Crystal & Symmetry & System & Theory & Remark & Result & experimental value \\
\hline
CaO₂SeTi & Pmm2 & - & SevenNet-0 (machine-learned potential) & doubtful: it relaxed to a cell whose proportions differ from the given one's by over 8% & lowest optical phonon at the zone centre (negative if imaginary) -169.1 cm⁻¹ & - \\
Hf₂O₈TaY & I4̄ & - & SCAN & - & mean electron effective mass 1.88 electron masses & - \\
scheelite-type zirconium germanate & - & - & PBEsol & - & lowest optical phonon at the zone centre (negative if imaginary) 160.2 cm⁻¹; mean electronic relative permittivity 4.943; long-wavelength refractive index (mean over directions) 2.223; birefringence (extraordinary less ordinary index) -0.062 & - \\
ordered Cd₃P₀.₅As₁.₅ & R3̄m & - & PET-OMAD-S (machine-learned potential) & without LO-TO splitting & highest zone-center phonon frequency 231 cm⁻¹ & - \\
ZnCdIn4Se8 & C2 & +0.5% uniaxial strain along [001] & r2SCAN & - & mean electron effective mass 0.15 electron masses & - \\
Hg2CrO4 & I4/mmm & - & PBE & - & density of states within about 0.2 eV of the Fermi level 0.332 states/eV per atom; spin polarisation near the Fermi level 21.63 %; largest spin moment on one atom 0.845 μB & - \\
51R-SiC & R3m & -0.75% uniaxial strain along [0001] & PBEsol & - & volume 10.3 Å³ per atom & unstrained SiC (51-layer polytype, R3m): volume 10.34 Å³/atom (diffraction) \\
Ba2CaOsO6 & Fm-3m & - & rev-vdW-DF2 & - & density of states within about 0.2 eV of the Fermi level 0.522 states/eV per atom; spin polarisation near the Fermi level 68.31 %; largest spin moment on one atom 1.149 μB & - \\
cadmium metasilicate (CdSiO₃) & C2/m & - & r2SCAN & - & computed smallest direct gap 2.713 eV & CdSiO3 (P21/c): band gap 5.1 eV (powder, 10 K, synchrotron UV-VUV luminescence excitation edge) \\
AlBIn₂N₄ & Pm & - & PBEsol & - & mean electron effective mass 0.20 electron masses & - \\
O₈Si₃Ti & P4̄m2 & -1% uniaxial strain along [001] & PBEsol & doubtful & mean electron effective mass 2.30 electron masses & - \\
phenacite-type germanium nitride & - & - & PBE & - & computed smallest direct gap 1.592 eV & - \\
Ag₂GaLi & Fm3̄m & - & LDA & - & density of states within about 0.2 eV of the Fermi level 0.258 states/eV per atom; mean Fermi velocity 12.56 10⁵ m/s & - \\
Co₆Fe₆NiPt & P4mm & - & EAM (force field) & - & lowest optical phonon at the zone centre (negative if imaginary) 56.22 cm⁻¹ & - \\
AlB₃N₄ & Imm2 & at 2 GPa & PBE+D3 & - & computed band gap 3.08 eV & - \\
MgCd2ZnS4 & P3m1 & +2% uniaxial strain along [1-100], other dimensions held & BLYP & - & mean electron effective mass 0.18 electron masses & - \\
LiMgPtSn & F4̄3m & - & PET-MAD-S 1.6 (machine-learned potential) & - & formation energy -0.71 eV per atom & - \\
wurtzite AlN & P63mc & - & PBEsol & - & lowest optical phonon at the zone centre (negative if imaginary) 235.0 cm⁻¹; mean electronic relative permittivity 4.573 & electronic permittivity 4.6 \\
CaH₄Mg & P2₁/m & -1.5% biaxial strain in the (010) plane & HSE06@PBE & - & computed band gap 3.31 eV & - \\
Be₄CrTa & P6₃/mmc & - & PBE & - & largest spin moment on one atom 0.000 μB & - \\
PdPtSi & P6̄2m & -1.5% biaxial strain in the (0001) plane & PBE & - & volume 14.6 Å³ per atom & - \\
tungsten mononitride (WN) & P6̄m2 & on the lattice of WC & RPBE & - & computed band gap 0.00 eV & - \\
W2ReS5Se & - & sheet & r2SCAN+rVV10 & doubtful & work function 3.98 eV & - \\
Al₂LuO₆Y & R32 & - & PBEsol & - & density 6.897 g/cm³; mean distance to the nearest neighbour 1.950 Å; lattice constant a 5.244 Å; lattice constant c 12.55 Å; mean distance from the Lu site to its 3 nearest neighbours 2.188 Å & - \\